Computed values

crystal  symmetry  case  method  remark  result  lab value
GaAlSb2  P-4m2  Bi substituting for Sb, 1 in 16  GLLB-SC  -  calculated largest E$_g$ near the Fermi energy 0.740 eV; calculated highest occupied to lowest unoccupied eigenvalue gap 0.740 eV  -
Sr2HfSnO6  I4/m  -  r2SCAN  -  calculated band gap 4.96 eV  -
Hf$_2$Se$_3$Te  #8  free-standing 2D crystal, 2-layer slab  vdW-DF-C09  -  calculated band gap 0.00 eV  -
BiSb$_5$Te$_9$  #1  neutral Sb antisite on the Te site (Sb$_{Te}$) (site 9 of 9), supercell of 30 atoms  r2SCAN+D3(BJ)  -  mean outward relaxation of the nearest neighbours around the defect -0.080 Å; largest host-atom relaxation distance 0.134 Å  -
PbWS$_4$(001) slab  #88  7.8 Å slab  r2SCAN  -  E$_{vac}$ − E$_{CBM}$ 5.12 eV  -
MgZnO$_2$  #8  -  PBEsol  -  calculated largest E$_g$ near the Fermi energy 1.688 eV; calculated highest occupied to lowest unoccupied eigenvalue gap 1.688 eV  MgZnO2 (alloy, P63mc): band gap = 4.5 eV (film)
Hf3AlC  Cmcm  -  PBEsol  -  calculated band gap 0.00 eV  -
Mg3Ni18Pt2B6  Immm  close pair  PBE  doubtful: it includes the strain energy of another functional's geometry  pair binding energy (negative = bound) 0.227 eV  -
scandium chloride  #148  Sc-site Zr (Zr$_{Sc}$), with 12.5% zirconium  r2SCAN+D3(BJ)  -  unit-cell parameter a 6.358 Å; c lattice constant 17.56 Å; avg. dopant–NN distance (6 neighbors) 2.534 Å; relative change in volume per atom 0.314 %  -
In$_3$GaTe$_2$Se$_2$  #156  -  HSE06@PBE  -  calculated highest occupied to lowest unoccupied eigenvalue gap 0.000 eV  -
AuAg  #59  -  PBE  -  density of states N(E) averaged over approximately E$_F$ ± 0.2 eV 0.294 states/eV per atom  -
InBPAs(11$\bar{2}$0) slab  #156  7.4 Å slab  PBEsol  -  E$_{vac}$ − E$_{CBM}$ 4.19 eV  -
Hf$_4$Zr$_6$AlVN$_{12}$  #5  -  HSE06  -  magnetic moment per atom 0.10 Bohr magnetons per atom  -
ordered In₀.₅Ga₀.₅AlO₃  No. 146  substitutional zinc on the gallium site, 1/4 substitution  LDA  doubtful: it includes the strain energy of another functional's geometry  ΔE$_{sub}$ 2.92 eV  -
RuCoCu$_2$(11$\bar{2}$0) slab  #156  6.4 Å slab  PBEsol  -  surface energy γ 2.45 J/m^2  -
CsCl-type cobalt aluminide(110) slab  -  6.0 Å slab  PBEsol  -  mean nearest-neighbour (NN) spacing 2.414 Å; vertical distance between the film's topmost and bottommost nuclei 4.157 Å; shortest interatomic distance 2.380 Å  -
sodium lanthanum oxide(11$\bar{2}$0) slab  #166  5.4 Å slab  PBE+D3(BJ)  -  surface energy γ 1.47 J/m^2  -
magnesium germanium nitride(11$\bar{2}$0) slab  #156  6.4 Å slab  PBE+D3  doubtful: it includes the strain energy of another functional's geometry  surface energy γ 1.42 J/m^2  -
Cs2SnI6  Fm-3m  (111) surface, 13.3 Å film  PBEsol  -  mean nearest-neighbour (NN) spacing 3.113 Å; vertical distance between the film's topmost and bottommost nuclei 9.980 Å; shortest interatomic distance 2.858 Å  -
MgZr$_3$  #221  -  PW91  doubtful  average Fermi velocity 2.323 10⁵ m/s  -
Fe$_2$Pt$_8$CoNi$_5$  #121  -  SevenNet-l3i5 (machine-learned potential)  -  largest normal-mode wavenumber at the simulation cell's Brillouin-zone center 251.1 cm⁻¹; alloy formation enthalpy from the P$\bar{4}$m2 parent compounds FePt$_4$Ni$_3$ and FePt$_4$Co$_3$ -11.99 meV per atom  -
InAl$_2$P$_3$(100) slab  #119  4.0 Å slab  PBEsol  -  surface energy γ 0.73 J/m^2  -
Hf$_4$AlN$_3$  #194  neutral vacant Al site (Va$_{Al}$), supercell of 48 atoms  r2SCAN  -  density of states N(E) averaged over approximately E$_F$ ± 0.4 eV 0.299 states/eV per atom  -
B$_2$NP(11$\bar{2}$0) slab  #160  7.2 Å slab  PBEsol  -  surface energy γ 0.74 J/m^2  -
In3GaTe4  P3m1  Cd substituting for In (site 2 of 3), 8.33% Cd  PBE+D3(BJ)  doubtful  total magnetization of the cell 0.388 μB; largest atomic spin magnetic moment 0.013 μB  -
SD-Li$_2$PNO$_2$  -  -  r2SCAN0  -  calculated largest E$_g$ near the Fermi energy 8.605 eV; calculated highest occupied to lowest unoccupied eigenvalue gap 8.605 eV  -
VSe2  -  As substituting for Se in a sheet, 12.5% As  PBEsol  -  density of states N(E) averaged over approximately E$_F$ ± 0.4 eV 0.628 states/eV per atom; near-E$_F$ spin polarization 6.99 %; total magnetization of the cell 2.458 μB; largest atomic spin magnetic moment 0.742 μB  -
Cd$_2$ZnS$_2$Se(010) slab  #44  18.2 Å slab  PBEsol+D3(BJ)  -  E$_{vac}$ − E$_{CBM}$ 4.45 eV  -
Fe4CoPt2Ni  Cm  Ag substituting for Pt (next to 8 Fe, 2 Ni and 2 Pt), 25% Ag  PBEsol  -  density of states N(E) averaged over approximately E$_F$ ± 0.4 eV 0.887 states/eV per atom; near-E$_F$ spin polarization -38.14 %; total magnetization of the cell 26.69 μB; largest atomic spin magnetic moment 2.783 μB  -
RhAl3  Pm-3m  neutral Al vacancy, 32-atom cell, Al-rich  PET-OMAD-S (machine-learned potential)  -  energy of formation 0.52 eV  -
TiSnSe$_4$  #10  -  LDA  doubtful: it includes the strain energy of another functional's geometry  ΔH$_f$ -0.67 eV per atom  -
CrB-type calcium monosilicide(001) slab  #63  5.8 Å slab  r2SCAN  -  electron work function 3.55 eV  -